DFT results

## HfTaNi6 in P-6m2
DFT-HSE06 results
remark: without LO-TO splitting
highest Γ-point phonon frequency: 271 1/cm

## β-Ga2O3, at a pressure of 5 GPa
GFN1-xTB (tight binding) results
average volume per atom: 10.8 Å3/atom
expt.: Ga2O3 (C2/m) at ambient pressure: volume = 10.44 Å³/atom (273 K, diffraction)

## Pt2Pd2In in Immm
DFT-r2SCAN results
average volume per atom: 16.0 Å3/atom

## Rb2Cu2SSe in Amm2
r2SCAN+D3(BJ)-ATM results
effective mass of electrons: 0.37 m_e

## Zn3HgCdSe5 in R3m
DFT-PBEsol results
K0: 58 GPa

## Pt5Cd in P4/mmm
DFT-r2SCAN results
formation energy: -0.12 eV atom⁻¹

## ZnHgBe2Se4 in Cm
DFT-PBEsol results
remark: doubtful
mean electronic dielectric constant ε∞: 7.856
polarization-averaged long-wavelength refractive index: 2.803

## Ga4LaCa in Imm2
DFT-PBEsol results
DOS within ~0.2 eV of EF: 0.509 states/eV per atom
modulus of rigidity (Hill average): 35.35 GPa
E_Hill: 89.15 GPa
Poisson's ratio (Hill): 0.261
polycrystalline longitudinal elastic wave velocity vl: 4.299 km/s
shear sound speed (polycrystalline): 2.445 km/s

## Al2PSb in R3m, at a pressure of 4 GPa
PET-MAD-S 1.6 (machine-learned potential) results
Tr(κL)/3 at room temperature: 19.77 W/m·K
lattice contribution to the thermal conductivity normal to the c axis at room temperature: 24.62 W/m·K
mean κ_lat of the monoisotopic crystal at room temperature: 19.92 W/m·K

## TaTiAl in P4/nmm
TPSS results
DOS within ~0.2 eV of EF: 0.998 states/eV per atom

## GaInZn2Ag4 in Cmmm
DFT-HSE06 results
remark: without LO-TO splitting
highest Γ-point phonon frequency: 163 1/cm

## HgCs2Se2 in I4/mmm
DFT-r2SCAN results
lowest zone-centre optic mode frequency (negative when imaginary): 10.61 1/cm

## Ti2HfScO4 in P2/m, in the ScHfTi2N4 lattice
DFT-r2SCAN results
DOS within ~0.2 eV of EF: 0.486 states/eV per atom

## CMo2 in P-3m1, -1.5% isotropic strain within the (10-10) plane
DFT-r2SCAN results
calculated electronic band gap: 0.00 eV
expt.: unstrained CMo2 (phase not stated): band gap = 0 eV (a metal, no gap)

## Sn2ZrS2Se4 in P3m1
SCAN+rVV10 results
average volume per atom: 25.1 Å3/atom

## HgTl2SnI4 in C2/m
DFT-PBEsol results
average volume per atom: 36.8 Å3/atom

## InKS2 in R3m
SCAN results
formation energy: -1.11 eV atom⁻¹

## TiNb2TaN4 in P3m1
RPA@r2SCAN results
formation energy: -1.29 eV atom⁻¹

## GaCd2CuS4 in I-4
DFT-PBEsol results
remark: doubtful
mean electronic dielectric constant ε∞: 7.955
polarization-averaged long-wavelength refractive index: 2.821

## SrLaO4 in Cm, +2.25% biaxial strain in the (100) plane, other dimensions held
DFT-r2SCAN results
calculated electronic band gap: 0.00 eV

## PbSrBrCl3 in Pmm2
r2SCAN+rVV10 results
remark: doubtful: the cell and its end members may not have kept one structure
mixing energy relative to SrPbCl4 and SrPbBr4 in the P4/mmm structure: 9.130 meV/atom

## ZnHgS2 in Pmn2_1
r2SCAN-L results
calculated electronic band gap: 0.66 eV

## BaSr5Ni2O8 in C2
DFT-PBEsol results
magnetic moment per atom: 0.25 μB per atom

## AuSrBaP in F-43m
DFT-HSE06 results
average volume per atom: 28.7 Å3/atom